Simulation summary

zinc-blende indium(III) arsenide in No. 216
functional: HSEsol
NAC-corrected ω_max at Γ: 242 1/cm
zone-center LO phonon frequency: 242 1/cm
observed: zone-centre LO phonon = 7.28 THz (cubic)

trigonal SrCd₂Sb₂ in No. 164
functional: HSE
calculated band gap: 0.6 eV

PrAlO3 in R-3c
functional: MS2
polycrystalline shear modulus G: 130 GPa
effective isotropic Young modulus Y: 322 GPa
isotropic Poisson's ratio: 0.239
single-crystal elastic constant C11: 386 GPa
single-crystal elastic constant C12: 133 GPa
single-crystal elastic constant C13: 96.6 GPa

L21 Pd₂ZrAl
functional: BLYP
volume: 18 Å³/atom

L12 YPd3 in Pm-3m
functional: r²SCANh
enthalpy of formation: -1.0 eV/atom
observed: formation enthalpy = -316 kJ/mol (give or take 0.067, by direct synthesis calorimetry)

NiAs-type PtSn in P63/mmc
functional: optB86b-vdW
volume: 20 Å³/atom
observed: volume = 19.81 Å³/atom (diffraction)

cubic GdAl₂ in No. 227
functional: rVV10
magnetic moment per atom: 2.5 μB per atom
observed: saturation moment per atom = 2.37 μB (printed per Gd atom)

CrSi in P213
functional: r²SCAN
Cr spin moment: 1.82 μB

alpha-cesium antimony chloride in No. 150
functional: GGA-PBEsol
volume: 33 Å³/atom
observed: volume = 33.68 Å³/atom (diffraction)

chalcopyrite ZnSnAs2 in I-42d, on the r2SCAN+rVV10 structure
functional: evGW0
calculated band gap: 0.7 eV
observed: band gap = 0.73 eV (chalcopyrite, 300 K)

tetragonal Li₂EuGeS₄ in No. 121
functional: r²SCAN
calculated smallest direct band-gap energy E_g,dir: 0.39 eV

cooperite (platinum monosulfide)
functional: r²SCANh
volume: 19 Å³/atom
observed: volume = 18.36 Å³/atom (diffraction)